Simulation summary

According to DFT (PBE), Fe$_2$Co$_3$Pt$_3$ (P$\bar{4}$m2) (under uniaxial strain of +1.2% in the [001] direction) has a mean transverse strain of -0.430 %.

According to RPBE, a two-dimensional (2D) nanosheet of SnSb$_2$Te$_4$ has an ionization potential of 4.66 eV.

According to PET-MAD-S 1.6 (machine-learned potential), ordered Ga$_{0.5}$Al$_{0.5}$N (R$\bar{3}$m) has a formation energy of -0.83 eV per atom.

According to PW91, ReSSe (P$\bar{6}$m2) has a computed band gap of 0.00 eV. Experiment gives ReSSe (alloy, P-1) an optical gap of 1.39 eV (exciton peak in optical absorption).